## Cd₃HgTe₄ (Amm2, no. 38)
r2SCAN meta-GGA results
average volume per atom: 37 Å³ per atom

## ScCuAg (I4mm, no. 107)
SCAN results
average volume per atom: 17 Å³ per atom

## NbCoNiSi₂ (F222, no. 22)
DFT (PBEsol) results
average volume per atom: 13 Å³ per atom

## Ba₂SrO₃ (Cmcm, no. 63), at p = 4.5 GPa
TM results
average volume per atom: 18 Å³ per atom

## tantalum diphosphide (TaP₂) (P6/mmm, no. 191)
DFT-LDA results
average volume per atom: 14 Å³ per atom

## 1T-TiS2 (P-3m1)
r2SCAN+D3(BJ) results
average volume per atom: 19 Å³ per atom
lab value: volume = 18.96 Å³/atom (diffraction)

## SrMg₂InGa (Fmm2, no. 42)
DFT (PBEsol) results
average volume per atom: 25 Å³ per atom

## V2InC (P63/mmc)
optB88-vdW results
average volume per atom: 13 Å³ per atom

## ScZrMn₄ (F-43m, no. 216)
DFT (PBEsol) results
average volume per atom: 14 Å³ per atom

## YNbP2 (R-3m)
PET-MAD-S 1.6 (machine-learned potential) results
average volume per atom: 19 Å³ per atom

## matlockite-type SrFBr
DFT (PBEsol) results
average volume per atom: 21 Å³ per atom

## ZrCdZn₂ (F-43m, no. 216)
r2SCAN meta-GGA results
average volume per atom: 18 Å³ per atom